* Ga3AlO6 in P-1: HSE06 calculated smallest direct band-gap energy Eg,dir 4.66 eV, ρ_calc 5.42 g cm⁻³, E_hull (compound itself excluded from the hull) 2 meV/atom [lab value: Al0.5Ga1.5O3 (alloy, monoclinic beta, C2/m): band gap 5.15 eV (film, XPS energy loss onset)]
* Ga5O6N in C2/m, gap: G0W0, wavelength: 589, thickness: 500: G0W0@r2SCAN calculated Eg (G0W0, target gap for shifting the spectrum) 4.28 eV
* TlNbF8 in P-1: r2SCAN+rVV10 average volume per atom 17 Å^3/atom
* ZnInO(PO4) in C2/c: r2SCAN+rVV10 magnetic moment per atom 0.0 μB/atom
* Mg15PdHf16N32 in I-4m2: r2SCAN formation enthalpy -1.6 eV atom⁻¹
* AgCu5Pt6O12 in P2/m: r2SCAN average volume per atom 12 Å^3/atom
* SrPbMo2O8 in I-4: r2SCAN+rVV10 average volume per atom 15 Å^3/atom
* MnCrTiO7 in P-3: r2SCAN+U+rVV10 (remark: the magnetic order is undecided) max. atomic moment 2.58 Bohr magnetons, net magnetization 0.31 T, energy gain of the FM state over the most stable alternative spin configuration 0.0 meV per magnetic atom
* Cd2Be3Se4S in Cmc21: r2SCAN+rVV10 average volume per atom 20 Å^3/atom
* LaCeN3 (001) surface in Cmcm: r2SCAN specific surface energy 0.9 J m⁻²
* Ga7As3O18 in P-1: r2SCAN average volume per atom 10 Å^3/atom
* LaBi7Se12 in P21/m: r2SCAN+rVV10 shear modulus of elasticity 17 GPa, modulus of elasticity in tension 43 GPa
* NaCoTiO4 in P21/m: r2SCAN compression modulus 91 GPa
* Sr2CoMoO6 in C2/m: r2SCAN+U ρ_calc 5.71 g cm⁻³, E_hull (compound itself excluded from the hull) -26 meV/atom
* KNa2Th2Mg4P4N2Cl in I4/mmm: r2SCAN+rVV10 magnetic moment per atom 0.0 μB/atom
* VS3 in P21/m: r2SCAN+rVV10 sliding barrier ΔE_slide 1.80 meV/Å^2, sliding energy barrier (higher value if there are two interlayer gaps) 1.80 meV/Å^2
* LuAsO4 in I41/a: HSE06 calculated band gap Eg 5.8 eV
* PtCO3 in P21/m: HSE06+D3 magnetic moment per atom 0.0 μB/atom
* Y2HfS5 in Pbam: r2SCAN calculated band gap Eg 0.7 eV
* CdS in P4/nmm: r2SCAN+rVV10 average volume per atom 22 Å^3/atom [lab value: CdS (F-43m): volume 24.81 Å³/atom (diffraction)]
* Heusler Pd2MnSn (110) surface: r2SCAN r2SCAN molecular adsorption energy of H2S -0.49 eV
* NaZnInS3 in R3m: r2SCAN formation enthalpy -1.1 eV atom⁻¹
* CsTi4Ru10Al4As2 in I4/mmm: r2SCAN shear modulus of elasticity 58 GPa, modulus of elasticity in tension 146 GPa
* Lu3Pd5 in Cmcm, (111) surface: r2SCAN+rVV10 specific surface energy 1.6 J m⁻²